Calculated properties

1. InAl₃N₃Sb (space group Pm), on the lattice of InAl3N3As: DFT-PBEsol lowest optical phonon frequency at Γ (imaginary shown as negative) 45.44 cm-1
2. anti-ReO3 Cu₃N, +0.8% biaxial strain in the (110) plane: HISS volume per atom 13.9 Å3/atom [observed: unstrained Cu3N (Pm-3m): volume 13.87 Å³/atom (diffraction)]
3. SrPbSO₆ (space group P312), on the lattice of SrGeSO6: HSE06+BSE exciton binding energy (lowest direct state) 0.627 eV, optical gap (lowest bright exciton) 4.013 eV, n_BSE(589 nm) 1.949
4. Ga₂SiTe (space group I-42d): DFT-PBEsol θD^el 288.5 K
5. Mg₄Te₃S (space group Cm): DFT-HSE06 minimum first-shell distance around Te 2.742 angstrom, longest Te bond length in the first coordination shell 2.829 angstrom
6. copper aluminum telluride (CuAlTe₂) (space group Pm), at 1 GPa: DD-PBE0 calculated E_gap 1.28 eV [observed: CuAlTe2 (I-42d) at ambient pressure: band gap 2.06 eV]
7. Ru-Ni-Cu-Ga compound RuNiCuGa (space group F-43m): optB88-vdW lowest optical phonon frequency at Γ (imaginary shown as negative) 177.3 cm-1
8. indium gallium aluminum nitride (InGaAlN₃) (space group Cm), +1.6% biaxial strain in the (010) plane: DD-RSH-CAM calculated min. direct gap 2.427 eV